Calculated properties

AlZr4AsN2 in P-6m2, lattice fixed to that of Ti4AlAsN2 | HISS | DOS within ~0.2 eV of E_F: 0.234 states/eV per atom
TlAg2BSe4 in I-4 | PET-OMAD-S (machine-learned potential) | incompressibility: 60 GPa
Y2Sc in Cmcm, on the lattice of La2Sc | DFT (r2SCAN) | mean nearest-neighbor separation: 3.506 angstrom | ⟨d⟩ from the Y site to its 12 NNs: 3.624 angstrom
ZnPb3S4 in C2/m | DFT-PBEsol (remark: without LO-TO splitting) | maximum zone-center phonon frequency (no LO-TO splitting): 269 cm-1
Sn2Al3CuZr3 in P-62m | DFT (r2SCAN) | crystal density: 6.364 g/cm³ | mean nearest-neighbor separation: 2.643 angstrom | unit cell dimension a: 7.089 angstrom | length of lattice vector c: 3.931 angstrom | ⟨d⟩ from the Sn site to its 9 NNs: 2.914 angstrom
MgAuZn2Se4 in I-42m | DFT (r2SCAN) | atomic volume: 24 Å³/atom
BiMg2N in R-3m | DFT (r2SCAN) | atomic volume: 18 Å³/atom
Cd6S5Se in C2/m | DFT (LDA) (remark: doubtful: it includes the strain energy of another functional's geometry) | enthalpy of formation: -0.6 eV atom⁻¹
In2Hf4CO in P-3m1 | DFT (r2SCAN) | theoretical E_g: 0.0 eV
alpha-SnS in Pnma, -1.5% biaxial strain in the (001) plane | SCAN+rVV10 | atomic volume: 25 Å³/atom [measured: unstrained SnS (Pnma): volume 24.31 Å³/atom (diffraction)]
Ni2PdWGe2 in P4mm | DFT-PBEsol | incompressibility: 209 GPa
TiSiO4 in I-4, (001)-plane biaxial strain: +3%, cell clamped out of plane | DFT-PBEsol (remark: doubtful) | shortest O nearest-neighbour distance: 1.653 angstrom
Y3MgSi2 in P4/mmm | DFT (r2SCAN) | atomic volume: 24 Å³/atom
L12 Ni3Mn in Pm-3m, +1% [001] uniaxial strain | DFT-PBEsol | atomic volume: 11 Å³/atom [measured: unstrained Ni3Mn (Pm-3m): volume 11.60 Å³/atom (diffraction)]
Hf3SiO8 in I-42m | DFT-PBEsol | ε(0): 21
SnMo2S6 in P-3m1, lattice fixed to that of Hf2SnS6 | r2SCAN+rVV10 | net magnetic moment μ: 0.4 μ_B/atom
AlAg5 in P4/mmm, under an applied pressure of 1.5 GPa | MS-B86bl | atomic volume: 17 Å³/atom
ZnPt2ScBa in I-4m2 | DFT-PBEsol | DOS within ~0.2 eV of E_F: 0.590 states/eV per atom | Voigt–Reuss–Hill shear modulus: 26.04 GPa | polycrystalline Young's modulus (Hill): 70.98 GPa | elastic stiffness coefficient c11: 111.4 GPa | elastic stiffness coefficient c12: 64.84 GPa | elastic stiffness coefficient c13: 75.18 GPa
Rb3KBrCl3F4 in Amm2 | SevenNet-l3i5 (machine-learned potential) | Voigt–Reuss–Hill shear modulus: 6.04 GPa | polycrystalline Young's modulus (Hill): 16.07 GPa | Γ-point frequency of the computational cell's topmost phonon branch: 412.6 cm-1 | KRb3Cl4F4–KRb3Br4F4 mixing energy (Amm2 endmembers as reference): -2.226 meV per atom | Poisson's ratio ν_H in the Hill approximation: 0.331 | polycrystalline longitudinal elastic wave velocity v_l: 2.868 km/s
ordered PtI0.5Br1.5 in P1, (001) biaxial strain, ε = -1% | DFT (r2SCAN) | energy difference ΔE with respect to the unstrained lattice: 0.368 meV per atom | mean biaxial stress (tension positive): -0.205 GPa
GaY2La in P4/mmm | r2SCAN+D3(BJ)-ATM | enthalpy of formation: -0.3 eV atom⁻¹
FrRb2Ag3P2 in R-3m | rVV10 | atomic volume: 30 Å³/atom
TaAlCa2O6 in R-3 | r2SCAN+D3(BJ)-ATM | atomic volume: 11 Å³/atom
Li6PO5Cl in F-43m | DFT (LDA) | theoretical lowest direct band-gap energy E_dir: 5.442 eV
CsBi2F7 in Cmmm, +1.5% uniaxial strain along [001], other dimensions held | hybrid DFT (HSE06) | theoretical lowest direct band-gap energy E_dir: 4.811 eV | energy difference ΔE with respect to the unstrained lattice: 1.943 meV per atom | longitudinal stress in uniaxial tension (+) or compression (−): 2.054 GPa
monoclinic Y2O3 in C2/m | DFT (r2SCAN) | theoretical lowest direct band-gap energy E_dir: 4.779 eV [measured: Y2O3 (Ia-3): band gap 5.6 eV (approximate)]
AlCu2 in Fm-3m | DFT (r2SCAN) | DOS within ~0.2 eV of E_F: 0.376 states/eV per atom | Fermi velocity averaged over the Fermi surface: 11.43 10⁵ m/s
Sc6AlFeO2 in Fm-3m | DFT (r2SCAN) (remark: doubtful: the result may have an error that comes from the set-up or the analysis) | Γ-point frequency of the computational cell's topmost phonon branch: 477.5 cm-1
Al3AuAg2Zr3 in P-62m | DFT (LDA) | DOS within ~0.2 eV of E_F: 0.603 states/eV per atom
PdNiV4 in Cmmm, (001) biaxial strain, ε = +3% | DFT (r2SCAN) | minimum optical phonon frequency ω_min at the Γ point (imaginary modes negative): 70.06 cm-1
In5NP2As2 in R3m | DFT (LDA) | atomic volume: 24 Å³/atom
Ca8Zn3Ag in P422 | DFT-PBEsol | enthalpy of formation: -0.2 eV atom⁻¹